AlPSeS3 (P1), at 600 K by DFT-r2SCAN → phononic part of the thermal conductivity 2.9 W/m·K, lattice thermal conductivity without isotope scattering 3.0 W/m·K, κ_ph with boundary scattering for 100 nm grains 2.2 W/m·K, lattice component of thermal diffusivity 1.8 mm²/s, constant-volume volumetric heat capacity ρc_v 1.66 MJ/(m³ K), specific-heat-weighted anharmonic phonon linewidth in percent of frequency 2.1
jeppeite (K₂Ti₆O₁₃) by DFT-HSE06 → electronic dielectric constant 4.37, index of refraction 2.09, birefringence magnitude 0.225, normal-incidence reflectance below the band gap 0.125, electronic polarisability 33.7 Å³ per formula unit
MnIn₂Cr₂S₆ (C2/m) by DFT-r2SCAN → Mn root mean square displacement (1D RMSD) at 0 K 0.050 Å, In root mean square displacement (1D RMSD) at 0 K 0.041 Å, Cr root mean square displacement (1D RMSD) at 0 K 0.044 Å, S root mean square displacement (1D RMSD) at 0 K 0.052 Å
PdGeF₆ (R3̄), for T = 600 K by DFT-r2SCAN → κ_L along a 3.2 W/m·K, lattice contribution to the b-axis thermal conductivity 3.2 W/m·K, lattice thermal conductivity along the c axis 4.1 W/m·K
TbBi (Fm-3m), holes by r2SCAN+SOC (remark: The undoped crystal's own electrons and holes change the coefficient by 10 μV/K or more up to 10²¹ per cm³ at 300 K, up to 10²¹ at 600 K and up to 10²¹ at 900 K, and the second set's often at heavier doping and lower temperature too. Those values, of which some even have their sign reversed, hang on the overlap, and on giving electrons and holes the same relaxation time. r2SCAN can close a real gap. In the DFT code and without spin-orbit coupling, HSE06 gives these bands no gap) → maximum power factor per unit relaxation time (PF/τ) at 600 K 0.0099 ×10¹⁰ W/(m K² s), maximum power factor per unit relaxation time (PF/τ) at 900 K 0.16 ×10¹⁰ W/(m K² s)
Ca₂MgSi₂O₇ (P4̄2₁m) by DFT-r2SCAN → electron Fröhlich parameter α_e 3.16, electron polaron stabilization energy 178 meV, electron-polaron mass m_pol 0.98 m0, Fröhlich coupling constant α for holes 10.6, average longitudinal optical (LO) phonon energy 54 meV
SrSi₂B₂O₈ (Pnma) by DFT-r2SCAN → static k value 6.6
Zr₅Pt₃ (P6₃/mcm) by DFT-r2SCAN → ω_max 264 cm⁻¹, mean phonon frequency 118 cm⁻¹, θ_D (from mean phonon frequency) 227 K, max. phononic bandgap width 0 cm⁻¹, energy of zero-point lattice vibrations 22.0 meV per atom, heat capacity per unit mass at constant volume and 298 K 0.186 kJ/(kg K); vs experimental value: Debye temperature 190 K (from the heat capacity, on a polycrystal)
SrLa₂Ta₂N₆ (I4/mmm) by DFT-r2SCAN → static k value 64.3
SmCrS3 (Pnma), at 600 K by DFT-r2SCAN → intragranular κ_lat along the a axis (grain size 100 nm) 1.2 W/m·K, b-axis lattice thermal conductivity of a single 100 nm grain 3.0 W/m·K, lattice thermal conductivity along the c axis within a single 100 nm grain 1.4 W/m·K
ReAlGe (I4mm), at 600 K by DFT-r2SCAN → phononic part of the thermal conductivity 9.6 W/m·K, lattice thermal conductivity without isotope scattering 9.8 W/m·K, κ_ph with boundary scattering for 100 nm grains 7.2 W/m·K, lattice component of thermal diffusivity 3.4 mm²/s, constant-volume volumetric heat capacity ρc_v 2.83 MJ/(m³ K), specific-heat-weighted anharmonic phonon linewidth in percent of frequency 1.3
BaSrCu₂Se₂F₂ (P4mm) by DFT-r2SCAN → average on-site force constant of Ba 105 N/m, average on-site force constant of Sr 94 N/m, average on-site force constant of Cu 31 N/m, average on-site force constant of Se 95 N/m, average on-site force constant of F 70 N/m